DFT results

MACE-MPA-0+D3(BJ) (machine-learned potential) predicts that ordered InSe₀.₂₅S₀.₇₅ in No. 164 (P3̄m1 ordering, 0% unlike pairs) has an energy per atom referenced to the P3m1 atomic arrangement of -1.618 meV per atom.

HSE06@PBE predicts that tetragonal zirconium oxysulfide (+3% [110] uniaxial strain) has a theoretical minimum direct energy gap of 1.890 eV.

GFN1-xTB (tight binding) gives ordered Ga₀.₇₅Al₀.₂₅N in No. 6 ((001) biaxial strain, ε = -1.5%) a mean atomic volume of 13 Å^3/atom.

DFT (PBE) predicts that Al2AsSb in R3m has a theoretical band gap Eg of 0.4 eV.

revPBE gives ordered PtSi₀.₅Ge₁.₅ in No. 8 (in the unit cell of Sn₂SiGe₃) an average DOS within approximately ±0.2 eV of the Fermi level of 0.536 states/eV per atom.

DFT (PBE) predicts that hawleyite (cadmium sulfide) has a B0 of 54 GPa. Experiment gives CdS (P63mc) a bulk modulus of 60.7 GPa.

PBE+D3(BJ) predicts that Au₆GaAlF₁₂ in No. 166 (at a pressure of 20 GPa) has a theoretical band gap Eg of 0.2 eV.

DFT (PBEsol) gives ZrHfN2 in P4/mmm a mean atomic volume of 12 Å^3/atom.

DFT (PBE) gives TaCo2 in Fd-3m a total density of states (TDOS) at EF of 1.445 states/eV per atom, a degree of spin polarisation around EF of -17.61 % and a maximum local spin moment of 0.236 μB.

PW91 predicts that AgGaSi in No. 216 has an average DOS within approximately ±0.2 eV of the Fermi level of 0.299 states/eV per atom and a Fermi-surface average of vF of 9.235 10⁵ m/s.

DFT (PBEsol) gives Ag₂Ga₂TeSe₃ in No. 42 a crystallographic density Dx of 5.837 g/cc, a ⟨dNN⟩ of 2.505 Å, a unit-cell edge length a of 7.999 Å, a cell parameter along the b axis of 8.208 Å, a lattice parameter c of 12.47 Å and a mean bond length between the Ga site and its 4 nearest neighbours of 2.497 Å.

DFT (LDA) gives BiScAl2O6 in I-42m (at 4 GPa) a CBM effective mass of 0.28 m₀.

DFT (PBE) gives CuPt-ordered Ga₀.₅Al₀.₅As in No. 160 (at a pressure of 0.5 GPa) a theoretical minimum direct energy gap of 0.714 eV.

GFN1-xTB (tight binding) predicts that Ga₂AlP₃ in No. 156 has a mean atomic volume of 22 Å^3/atom.

DFT (PBEsol) gives Mg₂BVO₆ in No. 146 a mean atomic volume of 10 Å^3/atom.

DFT (PBE) predicts that Al2PAs in P-4m2 (+2% uniaxial strain along [110], other dimensions held) has a strain energy Es of 3.083 meV per atom and a uniaxial tensile stress (negative in compression) of 2.258 GPa.